r2SCAN run on HgSi4C4 in P3m1 finished: ΔH_f = -0.12 eV/atom
r²SCAN+D4 run on monoclinic VTe2 in C2/m, no. 12 (remark: the magnetic order is undecided) finished: magnetic moment = 0.50 μ_B/atom
r²SCAN+rVV10 run on wurtzite InP in P6_3mc, no. 186, (10-10) surface finished: E_vac − E_VBM = 5.35 eV [lab value: InP (phase not stated): ionisation energy = 5.69 eV (photothreshold)]
r2SCAN run on antiperovskite Sr3BiN finished: ΔH_f = -1.07 eV/atom
r²SCAN+rVV10 run on cubic ZrO2 in Fm-3m finished: density ρ = 6.25 g/cm³, energy relative to the most stable decomposition products = 46 meV atom⁻¹, cohesive energy E_c = 7.65 eV/atom [lab value: density = 5.89 g/cm³ (cubic, single crystal); ZrO2 (phase not stated): cohesive energy = 7.7 eV per atom (heat of atomization, solid oxide)]
r²SCAN+rVV10 run on SrThAsP in F-43m, no. 216 finished: ΔH_f = -1.62 eV/atom
r²SCAN+DMFT at 600 K with a fixed double counting run on LiFe2Ru6Al3 in Immm, no. 71, double counting: fixed, bands: r2scan, kelvin: 600 (remark: with mostly assumed scattering) finished: paramagnetic-state power factor at 600 K from dynamical mean-field theory = 13.5 μW/(cm K²), κ_e(600 K) from paramagnetic DMFT = 22.7 W/mK
HSE06+D3 run on Ga5As5H5I2BrCl2 in Pmn2_1, no. 31 finished: ΔH_f = -0.41 eV/atom
r²SCAN+rVV10 run on NaHg in Pm-3m, no. 221 finished: cell volume per atom = 24.0 Å³/atom [lab value: NaHg (Cmcm): volume = 25.26 Å³/atom (diffraction)]
r²SCAN+rVV10 run on Sn5P12S5 in P21 finished: magnetic moment = 0.00 μ_B/atom
r2SCAN run on Ba2Pd in P4_2/mnm, no. 136 finished: modulus of rigidity = 9 GPa, E-modulus = 23 GPa
r²SCAN+rVV10 run on Ga3OCl5 in P-1, (001) surface finished: surface formation energy = 0.12 J m-2
r²SCAN's bands fitted to HSE06's (with spin-orbit coupling) run on Cu2CdSiTeSe3 in Cm, no. 8 finished: HSE06 band gap of the underlying bands, including spin–orbit coupling = 1.28 eV
r²SCAN+rVV10 run on Na3SnBi2 in Fmm2 finished: ΔH_f = -0.33 eV/atom
DD-r²SCANH with spin-orbit coupling run on NbAsO4 in Pna21 finished: smallest vertical gap relative to the band gap E_g, both from DD-r2SCANH = 0.05 eV
PBEsol run on BeAl3 in Pm-3m, no. 221 finished: compression modulus = 91 GPa
Boltzmann equation in r²SCAN run on Ag2CuAsS4 in I-42m, no. 121, temperature: 300 finished: average lattice thermal conductivity at 300 K (r2SCAN) = 0.68 W/mK, minimum over directions of the lattice thermal conductivity κ_l at 300 K from r2SCAN Boltzmann transport = 0.51 W/mK, lattice thermal conductivity anisotropy ratio κ_max/κ_min at 300 K (BTE, r2SCAN) = 1.49, average frequency-normalised phonon linewidth at 300 K (Boltzmann transport, r2SCAN) = 7.90 %, r2SCAN BTE coherent share of κ_lat at 300 K = 26.00 %
HSE06 run on ScSbSe3 in P63/m finished: theoretical E_g^dir = 1.71 eV
HSE06 run on ReAl2Si in P4_2/mnm, no. 136 finished: theoretical electronic band gap = 0.90 eV
r2SCAN run on Na6BeO4 in P6_3mc, no. 186 finished: total (electronic + ionic) dielectric constant = 7.5
r2SCAN run on W5B2C4 in P6_3/mmc, no. 194, (10-13) surface finished: surface formation energy = 4.02 J m-2
r2SCAN run on ScNbB4 in Immm, no. 71 finished: cell volume per atom = 9.5 Å³/atom
r²SCAN+rVV10 run on Ba11AlAs9 in Iba2, no. 45 finished: ΔH_f = -1.33 eV/atom
r²SCAN+U run on FeAsO4 in Pbcn finished: site magnetic moment (max.) = 4.04 μ_B, μ_0M_s = 0.00 T, E(lowest non-FM order) − E(FM) = -82 meV per magnetic atom [lab value: FeAsO4 (P21/c): ordered moment = 4.01 μB (for Fe, 4.2 K, time-of-flight neutron powder diffraction)]
Boltzmann equation in the hybrid HSE06 run on EuTa2O6 in Pnma, no. 62, temperature: 300 (remark: without scattering by spins) finished: average lattice thermal conductivity at 300 K (HSE06) = 4.98 W/mK, κ_L along the lowest-κ direction at 300 K (HSE06, BTE) = 3.29 W/mK, ratio of maximum to minimum directional lattice thermal conductivity at 300 K from the Boltzmann transport equation with HSE06 = 2.50
r²SCAN+rVV10 run on SmNi2As2 in I4/mmm, no. 139 finished: compression modulus = 129 GPa
r2SCAN run on NaCaTa2O4F in P-6c2, no. 188 finished: cell volume per atom = 12.3 Å³/atom
r2SCAN run on Ti4SiC2O in P6_3/mmc, no. 194 finished: cell volume per atom = 11.4 Å³/atom
PBEsol run on Ni3H2Se in P4/nmm finished: compression modulus = 63 GPa
PET-MAD, in a cluster expansion on structures that the potential relaxed and DFT didn't run on Mg3Ta3W2Au4 in P4/mmm, no. 123, pair: Ta W (remark: or higher) finished: complete disordering temperature (MLIP-based cluster expansion) = 4000 K
AMSET without the carriers' screening of phonons (r²SCAN's bands fitted to HSE06's, with spin-orbit coupling) run on tetragonal CsN3, temperature: 600, bands: hse06, carriers: holes, doping: 19 finished: p-type Seebeck coefficient S (10¹⁹ cm⁻³, 600 K, AMSET) = 673 μV/K, AMSET-calculated p-type power factor maximized over carrier concentration at 600 K = 0.9 μW/(cm K²), p-type PF_max (AMSET, best axis, 600 K) = 0.9 μW/(cm K²), AMSET peak σS² along the most favorable axis divided by σS² along the least favorable axis at equal p-type doping and 600 K = 1.4, ZT_max (p-type, T = 600 K, κ_ph assumed) = 0.05
r2SCAN run on Sc3Ge2SbTe8 in C2/m finished: ε_∞ = 16.56, lowest zone-centre optical mode frequency = -32 1/cm, highest zone-centre phonon wavenumber with the longitudinal-optical (LO) correction = 238 1/cm